Simulation summary

TaWRu₄Rh₂ (P4/mmm)
functional: BEEF-vdW
average volume per atom: 15 Å3/atom

ordered Mg₀.₂₅Zn₀.₇₅S (P4̄3m)
functional: DD-r²SCANH
computed E_g^dir: 4.133 eV
lab value: Mg0.25Zn0.75S (alloy, P63mc): band gap 3.95 eV (film, 300 K, optical transmission)

Ti₃Te₅Se (P31m)
functional: r²SCAN+rVV10
density of states within about 0.4 eV of the Fermi energy: 0.439 states/eV per atom
E_mix (ref. TiTe₂ and TiSe₂, both P3̄m1): 5.635 meV/atom

MgI₂ (P6₃mc)
functional: r²SCAN+D4
computed E_g^dir: 4.457 eV

Ga₂AlAsN₂ (P3m1)
functional: GGA-PBEsol
density of states within about 0.2 eV of the Fermi energy: 0.179 states/eV per atom
Hill shear modulus: 41.92 GPa
VRH-averaged elastic modulus E: 112.2 GPa
stiffness matrix element C11: 181.2 GPa
stiffness matrix element C12: 50.02 GPa
stiffness matrix element C13: 93.86 GPa

Zr2SiGeO8 (I-4m2), +1% biaxial strain in the (110) plane
functional: rigid-ion Morse (force field)
average volume per atom: 11 Å3/atom

TaNbMoP₃ (R3)
functional: GGA-PBEsol
average volume per atom: 15 Å3/atom

Ga₂BN₂As (Imm2)
functional: HSE
average volume per atom: 12 Å3/atom

HfSn₂S₅Se (P3m1)
functional: BEEF-vdW
remark: doubtful: it relaxed to a cell whose proportions differ from the given one's by over 8%
m_e*: 0.56 m_0

Sc₃Pt₂Zn (P4/mmm)
functional: r²SCAN
computed energy band gap: 0.0 eV

Rh₂PdAuNi₄Ge₄ (I4mm)
functional: rev-vdW-DF2
density of states within about 0.4 eV of the Fermi energy: 0.322 states/eV per atom

AgInSb₂ (Pmm2)
functional: HSE
remark: doubtful: it relaxed to a cell whose proportions differ from the given one's by over 8%
enthalpy of formation: 0.2 eV atom⁻¹

SbRhF₆ (R3̄)
functional: PBEsol+SOC
computed E_g^dir: 1.410 eV

wurtzite ZnSe, +0.5% strain applied along the [112̄0] axis
functional: HSE
computed E_g^dir: 2.445 eV
lab value: unstrained ZnSe (wurtzite, P63mc): band gap 2.8 eV

VCo₃Al₂ (P4/mmm), -1.2% strain applied along the [001] axis
functional: GGA-PBEsol
minimum optical phonon frequency ω_min at the Γ point (imaginary modes negative): 154.2 cm-1

Cd4HgO5 (I4/m)
functional: HSE
average volume per atom: 13 Å3/atom